First-principles data

DFT (PBE) predicts that hexagonal InN has a volume of 16.1 Å³/atom. Measurements on InN (P63mc) find a volume of 15.39 Å³/atom (diffraction).
r2SCAN meta-GGA predicts that VWO5 in I4mm has a volume of 16.5 Å³/atom.
DFT (PBE) gives a sheet of NbTe2 a density of states within about 0.2 eV of the Fermi level of 1.031 states/eV per atom.
DFT (PBE) gives Co2GaSn in P4/mmm (at 6 GPa) a volume of 13.4 Å³/atom.
GW (G0W0 from PBE) gives zinc-blende InP in F-43m a calculated band gap of 1.28 eV. When it is measured, the band gap is 1.29 eV (zincblende, 300 K).
DFT (PBE) predicts that ScAlO3 in R3c (under 7.5 GPa) has a volume of 9.6 Å³/atom. Experimentally, ScAlO3 (Pnma) at ambient pressure has a volume of 9.30 Å³/atom (diffraction).
DFT (PBEsol) gives ScAlN2 in Cm (-1.5% biaxial strain in the (010) plane, other dimensions held) a calculated band gap of 3.19 eV.
r2SCAN meta-GGA predicts that Al5InSb6 in P31m has a volume of 30.3 Å³/atom.
LAK gives Li4ZrTiSi2O10 in P4mm an electron effective mass of 2.48 m_e.
WC predicts that SrHfO3 in Imma (+1.5% equibiaxial strain in (001)) has an energy relative to the unstrained cell of 5.674 meV/atom and a mean in-plane stress, positive in tension of 4.369 GPa.
PET-OMat-S (machine-learned potential) predicts that TiTaRuCu in P4mm (remark: without LO-TO splitting) has a highest zone-center phonon of 279 cm-1.
r²SCAN+rVV10 predicts that GeSn2N4 in I-42d (under 8 GPa) has a volume of 12.0 Å³/atom.
r2SCAN meta-GGA gives HfZrGe2O8 in I-4m2 a calculated band gap of 4.61 eV.
mBJ gives LaScAl2O6 in R32 a calculated band gap of 4.50 eV.
AM05 predicts that LiBiO3 in R-3c has a calculated band gap of 0.63 eV. In the lab, LiBiO3 (Pccn) shows an optical gap of 1.7 eV (diffuse reflectance).
rSCAN predicts that an ultrathin sheet of MnBiInTe4 has a magnetic moment of 0.71 μB/atom.